{"formula": "AgSi2", "sg": "I4/mcm, #140", "xc": "r²SCAN", "calculated energy gap [eV]": 0.00}
{"formula": "SnTeO4", "sg": "Cmmm", "xc": "GGA-PBEsol", "unit-cell parameter a [Å]": 6.957, "unit-cell edge length b [Å]": 6.973, "cell parameter along the c axis [Å]": 3.300, "mass density [g/cm^3]": 6.437, "average nearest-neighbor distance ⟨d_NN⟩ [Å]": 2.098, "smallest first-neighbour distance of tellurium [Å]": 2.170}
{"formula": "Re2YSiC", "sg": "Cmcm, #63", "case": "+1.5% [100] uniaxial strain", "xc": "GGA-PBE", "DOS within ~0.2 eV of E_F [states/eV per atom]": 0.424}
{"formula": "CuAu-I-type Ga2SbAs", "xc": "SCAN", "V/N [Å³/atom]": 25.7}
{"formula": "cuprite (copper(I) oxide)", "xc": "MACE-MPA-0 (machine-learned potential)", "V/N [Å³/atom]": 13.2, "expt.": "volume 12.97 Å³/atom (diffraction)"}
{"formula": "B4PAsSb2", "sg": "P3m1, #156", "xc": "GGA-PBEsol", "C33 [GPa]": 335.7, "C44 [GPa]": 85.38, "Poisson's ratio (Voigt–Reuss–Hill average)": 0.170, "H_V (empirical estimate) [GPa]": 15.93, "polycrystalline longitudinal sound velocity [km s⁻¹]": 7.036, "transverse wave speed c_T in a polycrystalline solid [km s⁻¹]": 4.437}
{"formula": "Al2Ni", "sg": "I4/mmm, #139", "case": "under biaxial strain of -0.5% in the (001) plane", "xc": "GGA-PBEsol", "unit-cell parameter a [Å]": 3.127, "cell parameter along the c axis [Å]": 8.036, "mass density [g/cm^3]": 4.762, "average nearest-neighbor distance ⟨d_NN⟩ [Å]": 2.530, "smallest first-neighbour distance of aluminum [Å]": 2.522, "maximum distance from Al to its first-shell neighbors [Å]": 2.757}
{"formula": "GeSe", "case": "sheet, +1.5% uniaxial strain along a shortest lattice vector", "xc": "revTPSS", "calculated energy gap [eV]": 0.99}